C14H8N2 (P21): theory against experiment

### Volume
| source | value | notes |
|---|---|---|
| PET-MAD-S 1.6+D3(BJ) (machine-learned potential) | 10.39 Å³/atom | calculated |
| measured | 10.79 Å³/atom | 173 K, diffraction |